Within r2SCAN, Y2GeSiO7 in Cm is found to have a volume of 13.6 Å³ per atom. FeSbO4 in Cmmm (-1.2% uniaxial strain along [010]) was studied in PBEsol, where its volume equals 11.0 Å³ per atom. Within PET-OMat-S (machine-learned potential), Ga3AlN4 in P-43m (+3% (110) biaxial strain) is found to have a volume of 12.0 Å³ per atom. Within PBEsol, Mg2LaTaO6 in P4/mmm is found to have a volume of 15.2 Å³ per atom. SnCdS2 in P4/mmm was studied in r2SCAN, where its volume equals 22.3 Å³ per atom. LaLuAl2O6 in P4/mmm (at a pressure of 7.5 GPa) was studied in r2SCAN, where its volume equals 10.0 Å³ per atom. Within BLYP, Co2Ni3Si10 in I4/mmm (at 6 GPa) is found to have a volume of 13.2 Å³ per atom. rock-salt SrTe in Fm-3m (-2.4% uniaxial strain along [001]) was studied in PBE, where its volume equals 37.3 Å³ per atom. MgScGaO4 in R3m (+4.5% [0001] uniaxial strain) was studied in LDA, where its volume equals 11.3 Å³ per atom. When Sr2CaWO6 (P21/c) at ambient pressure is measured, the volume is 13.84 Å³/atom (293 K, diffraction). Within PET-MAD-S 1.6+D3(BJ) (machine-learned potential), cubic double perovskite Sr2CaWO6 (at a pressure of 2 GPa) is found to have a volume of 13.7 Å³ per atom. Measurements on unstrained Li8GeO6 (P63cm) find a volume of 9.37 Å³/atom (diffraction). Within PBEsol, Li8GeO6 in R-3 (+1.6% biaxial strain in the (0001) plane) is found to have a volume of 8.2 Å³ per atom. CoPd3Cu2Sn6 in P-3m1 (-1% [0001] uniaxial strain) was studied in r2SCAN, where its volume equals 18.9 Å³ per atom. Ca3Ag3P2As in P-6 (-1% [1-100] uniaxial strain) was studied in PET-OMat-S (machine-learned potential), where its volume equals 20.6 Å³ per atom. Ge6SiO8 in P63mc was studied in PBE, where its volume equals 16.9 Å³ per atom. Within LDA, AgCu3Ni2Sn2 in Amm2 (at a pressure of 8 GPa) is found to have a volume of 13.1 Å³ per atom. LiAg2Cd in Fm-3m was studied in PET-OMAD-S (machine-learned potential), where its volume equals 16.9 Å³ per atom.